First-principles data

compound; space group; case; method; calculated energy band gap [eV]; experiment
IrSi4O10; No. 130; on the lattice of CoSi4O10; BEEF-vdW; 0.8; -
Cr2Fe2PtNi3; I4mm; -; DFT (LDA); 0.0; -
NbMoCo; No. 8; Cm order; DFT (PBEsol); 0.0; -
AgAu5In4Sb4; No. 2; +0.5% biaxial strain in the (100) plane; DFT (PBEsol); 0.0; -
ordered Sn0.5Ge0.5S0.5Se1.5; No. 156; +2.4% biaxial strain in the (0001) plane, other dimensions held; HSE12s; 0.7; -
barium metaniobate; No. 51; -; EV93; 2.1; BaNb2O6 (C2221): band gap 3.84 eV (powder, diffuse reflectance)
CaZn2O3; No. 71; on the lattice of SrZn2O3; hybrid DFT (HSE06); 2.6; -
IrPt2PdSi4; No. 6; -2.4% uniaxial strain along [001], other dimensions held; DFT (LDA); 0.0; -
ordered Ta1.5Nb0.5O3; No. 2; -2.4% uniaxial strain along [100]; hybrid DFT (HSE06); 0.9; -
Cu4BeZnGe2Se6Te2; No. 6; +0.8% biaxial strain in the (001) plane; DFT (PBEsol); 0.0; -
MoOs3; No. 59; +0.75% biaxial strain in the (100) plane; DFT (r2SCAN); 0.0; -
PbZn7O8; P3m1; -; DD-r²SCANH; 2.9; -